orthorhombic Ta-Re compound TaRe [Cmmm], neutral vacancy on the Re sublattice, periodic cell with 32 atoms | DFT (PBE) | density of states within about 0.4 eV of the Fermi energy: 0.536 states/eV per atom
trigonal Ir-Co compound Ir3Co7 [P3m1] | DFT (r2SCAN) (remark: doubtful: it includes the strain energy of another functional's geometry) | heat of formation: 0.08 eV/atom
Zr3HfCr2N6 [P-62m] | MACE-MPA-0 (machine-learned potential) | heat of formation: -1.16 eV/atom
tetragonal Zr3GeO8 [I-42m], Sc atom occupying a Zr lattice site (8-fold site), substituted fraction x = 1/6 | DFT (PBEsol) | unit-cell parameter a: 5.003 Å | c: 10.37 Å | mean distance between the dopant and its 8 nearest neighbours: 2.214 Å | relative change in volume per atom: -0.004 %
(001) monoclinic Ti-Al compound TiAl surface [C2/m], 4.3 Å thick | DFT (PBEsol) | workfunction: 3.98 eV
Ga2O3 (gallium oxide), slab cut parallel to the (100) plane, film thickness ~12 Å | RPBE+D3 | calculated E_gap: 2.08 eV
rhombohedral InGaO3 (indium gallium oxide) [R-3], (0001) facet, 14.1 Å thick | DFT (PBEsol) | average distance from each atom to its closest neighbor: 1.988 Å | z_max − z_min of the slab's atomic positions: 12.03 Å | minimum nearest-neighbour distance: 1.919 Å
(110) Zn2SiO4 phase II surface, 9.9 Å thick | DFT (PBE) (remark: doubtful: it includes the strain energy of another functional's geometry) | surface formation energy: 0.89 J/m²
(010) orthorhombic Co-Fe compound CoFe surface [Cmmm], 10.0 Å thick | DFT (PBEsol) | surface formation energy: 2.65 J/m²
LiNbO2 [P63/mmc], F substituting for O, 1 in 16 | DFT (r2SCAN) (remark: doubtful) | calculated maximum bandgap in the neighbourhood of the Fermi energy: 0.509 eV
monoclinic HfTi2VO8 (hafnium titanium vanadium oxide) [Pm], Ta atom occupying a Ti lattice site (site 2 of 2), substituted fraction x = 1/4 | DFT (PBEsol) | unit-cell parameter a: 6.177 Å | b: 3.874 Å | c: 8.843 Å | mean distance between the dopant and its 5 nearest neighbours: 1.934 Å | relative change in volume per atom: 2.990 %
orthorhombic BiSbSn2O7 [Imma] | DFT (PBE) | volume per atom: 13.9 Å³/atom
Co2C [Pnnm], (001) surface, 7.1 Å film | DFT (LDA) | workfunction: 5.51 eV
VSn4S5Se5 [Cm] | DFT (r2SCAN) (remark: doubtful: it includes the strain energy of another functional's geometry) | heat of formation: -0.51 eV/atom
hexagonal BiTeI [P63mc], 2D form, 2-layer stack | r2SCAN+D4 | cleavage energy Ecl: 0.21 J/m²
triclinic Al5InGa2P6As2 [P1] | DFT (r2SCAN) | calculated E_gap: 1.82 eV
(100) tetragonal ordered AlAs0.8Sb0.2 surface [I-4m2], 6.1 Å thick | hybrid DFT (HSE06) | ionization potential: 5.33 eV
rhombohedral NaLiTaNbO6 [R3] | SevenNet-0 (machine-learned potential) | elastic stiffness constant C44: 42.15 GPa | maximum phonon frequency at Γ (simulation cell): 886.8 cm⁻¹ | energy of mixing ΔE_mix (reference states: Li2TaNbO6 and Na2TaNbO6, both in space group R3): 14.35 meV/atom | ν (Hill average): 0.281 | longitudinal sound velocity vl (polycrystalline): 5.400 km/s | shear sound speed (polycrystalline): 2.982 km/s
monoclinic NbNO [C2/m] | DFT (r2SCAN) (remark: doubtful: it includes the strain energy of another functional's geometry) | heat of formation: -1.99 eV/atom
tetragonal Ba3ZrHf2O9 (barium zirconium hafnium oxide) [P4/mmm], neutral vacancy on the Ba sublattice (site 1 of 2), periodic cell with 30 atoms | B3LYP | calculated energy gap between occupied and unoccupied states: 0.000 eV | highest spin magnetic moment among all atomic sites: 0.059 μB
monoclinic MnInV2O8 (manganese indium vanadium oxide) [C2/m] | DFT (LDA) | volume per atom: 12.1 Å³/atom
Nb2CAs MAX phase | DFT (r2SCAN) | unit-cell parameter a: 3.342 Å | c: 11.89 Å [experiment: a = 3.31, c = 11.9 Å (MAX phase)]
monoclinic BiSbTe3 [P2/m], 2D form, 3-layer stack | PBE+D3(BJ) | electron affinity (EA): 4.38 eV
hexagonal K3Sb (potassium antimonide) [P63/mmc], (0001) facet, 5.3 Å thick | DFT (PBEsol) | ionization potential: 2.32 eV [experiment: K3Sb (phase not stated): ionisation energy = 2.6 eV (film, photoelectric threshold energy, photoemission threshold)]
(010) orthorhombic Ti2HfCN2 surface [Imm2], 4.3 Å thick | optB88-vdW | workfunction: 3.00 eV
BaSrO2 [P4/mmm], (110) surface, 5.4 Å film | WC | surface formation energy: 0.46 J/m²
rhombohedral HfTiBN [R3m], Se atom occupying a B lattice site, with 14.3% selenium | DFT (LDA) | density of states within about 0.4 eV of the Fermi energy: 0.270 states/eV per atom
(10-10) O1-LiTiS2 surface, 5.9 Å thick | DFT (PBEsol) | density of states within about 0.2 eV of the Fermi energy: 0.769 states/eV per atom
monoclinic In3Ga3Se2Te4 [Cm], As atom occupying a Te lattice site (site 2 of 4), substituted fraction x = 1/12 | PBE+D3(BJ) | substitutional energy: 0.95 eV
cubic Ce-Zr-Ni compound CeZrNi4 [F-43m], vanadium atom occupying a Zr lattice site, substituted fraction x = 1/4 | DFT (PBEsol) | unit-cell parameter a: 6.950 Å | mean distance between the dopant and its 16 nearest neighbours: 2.888 Å | relative change in volume per atom: -0.970 %
monoclinic WMoS2Se2 [Pm], 2D form, 1L | PBE+D3(BJ) (remark: doubtful) | electron band mass: 0.69 m₀
tetragonal BaNiS2 (barium nickel sulfide) [P4/nmm] | DFT (PBEsol) | volume per atom: 20.6 Å³/atom [experiment: volume = 21.82 Å³/atom (diffraction)]